Simulation summary

At the r²SCAN level, FeIr₈ (I4/mmm) shows a V/N of 14.0 Å³/atom.
According to r²SCAN, Sc₂Co₃Al (P6₃/mmc) has a log-log slope of magnetic moment versus volume of 1.43 and a K of 120 GPa.
At the r²SCAN+rVV10 shifted to the HSE06 gap level, C₁₆H₁₃BrO₂ (P2₁) shows a theoretical E_onset − Eg of 0.10 eV, a direct optical absorption onset E_onset at 10 μm⁻¹ of 3.46 eV, a direct absorption coefficient at 589 nm of 0.00 per μm and a photovoltaic efficiency limit of a 0.5 μm film from direct optical transitions of 1.4 %.
At the r²SCAN level, CaScIn (P63/mmc) shows a real part of the relative permittivity at 633 nm of -4.2 and an imaginary relative permittivity (2nk) at 633 nm of 17.
According to r²SCAN+U, ZnNiMnF₆ (P-31c) has a principal EFG component Vzz at the F site of -7.95 ×10²¹ V/m² and a F quadrupolar asymmetry parameter ηQ of 0.40.
According to r²SCAN+U shifted to the HSE06 gap, V2O3 (P-1) has an index of refraction at 589 nm along a principal axis tilted 29° from a of 2.39, a refractive index at 589 nm in a direction 39° from the b axis of 2.47 and a refractive index at 589 nm in a direction 53° from the b axis of 2.51.
According to r²SCAN, Li₂TaNbO₆ (R3) has an avg. Bader vol. (Li) of 3.1 Å3, an avg. Bader vol. (Ta) of 9.1 Å3, an avg. Bader vol. (Nb) of 9.0 Å3 and an avg. Bader vol. (O) of 13.5 Å3.
According to r²SCAN+rVV10, Li₂CdI₄ (I-4) has a formation enthalpy of -1.07 eV per atom.
According to HSE06, La₂Pd₃PtSb₄ (P-4m2) has a theoretical energy gap of 0.00 eV.
At the r²SCAN+U level, K₂PuI₄Cl₂ (C2/m) shows a formation enthalpy of -1.64 eV per atom.
At the r²SCAN+rVV10 level, C4H4Li2O6 (C2221) shows a conduction-band effective mass along c of 1.5 m₀, an electron effective mass along [100] of 2.9 m₀ and a me* along b of 17 m₀.
At the r²SCAN level, LaZn₃Ge₂ (C2/m) shows a mean atoms-in-molecules (AIM) charge on La of 1.46 e, a mean atoms-in-molecules (AIM) charge on Zn of 0.09 e and a mean atoms-in-molecules (AIM) charge on Ge of -0.87 e.
At the r²SCAN level, Ti2VPt (Ama2) shows a worst-axis ρ0λ of 26.0 ×10⁻¹⁶ Ω m².
At the r²SCAN+rVV10 shifted to the HSE06 gap level, C₈H₁₄N₂O₅ (Cc) shows a direct optical absorption onset E_onset at 1 μm⁻¹ of 5.88 eV, a theoretical E_onset − Eg of 0.08 eV, a direct optical absorption onset E_onset at 10 μm⁻¹ of 7.17 eV, a direct absorption coefficient at 589 nm of 0.00 per μm and a photovoltaic efficiency limit of a 0.5 μm film from direct optical transitions of 0.0 %.
At the r²SCAN level, Ta₄CoRh₅ (P-1) shows a density of states at the Fermi level with spin-orbit coupling of 0.75 per eV per atom and a SOC-corrected cohesive energy of 6.55 eV per atom.
At the r²SCAN level, CrSbSe (P2₁/c) shows a Cr 3d electron count per atom (filled states) of 4.8, an occupied Cr 3d band center relative to the valence band maximum of -2.34 eV, a Sb 5s electron count per atom (filled states) of 1.7, an occupied Sb 5s band center relative to the valence band maximum of -9.27 eV, a Sb 5p electron count per atom (filled states) of 3.3 and an occupied Sb 5p band center relative to the valence band maximum of -2.84 eV.
At the r²SCAN level, CuTcF₇ (C2/c) shows an electron effective mass at 25° from the normal to the ab plane of 16 m₀.
At the r²SCAN level, Sc₅CoNi₂In₂ (P4/mbm) shows a formation enthalpy of -0.41 eV per atom.
According to r²SCAN+U, KTl2PuCl6 (P21/c) has a depth of the other spin channel's band edge below the valence band maximum of 1.20 eV and an energy of the other spin channel's band edge above the conduction band minimum of 1.51 eV.
According to r²SCAN+rVV10, Y4Te2SeS (P2/m) has an ωp of 2.51 eV, a Fermi-surface rms average of vF of 4.49 ×10⁵ m/s, a λ × ρ0 of 38.1 ×10⁻¹⁶ Ω m², a lowest free-carrier plasma energy of 1.49 eV, a largest intraband plasma frequency of 2.92 eV and a product of bulk resistivity and mean free path (ρ0λ) along the optimal axis of 29.3 ×10⁻¹⁶ Ω m².
At the r²SCAN level, Eu₂SnS₄ (Pbam) shows a V/N of 24.3 Å³/atom. When Eu2SnS4 (Pnma) is measured, the volume is 26.41 Å³/atom (diffraction).
At the r²SCAN level, LiLa(CN₂)₂ (P2₁/m) shows a stiffness matrix element C44 of 24.0 GPa, a stiffness matrix element C55 of 22.7 GPa, a stiffness matrix element C66 of 21.5 GPa, a stiffness matrix element C15 of 5.1 GPa, a stiffness matrix element C25 of 4.0 GPa and a stiffness matrix element C35 of -16.6 GPa.
At the r²SCAN+U level, CaBiCr₂O₆ (Pmn2₁) shows an absolute value of the spin moment μS at the Cr site (SOC included) of 2.24 μ_B and a spin contribution to the total magnetic moment with SOC of 4.99 μB per formula unit.
At the r²SCAN level, CeMgPa₂O₈ (I-4m2) shows a V/N of 12.6 Å³/atom.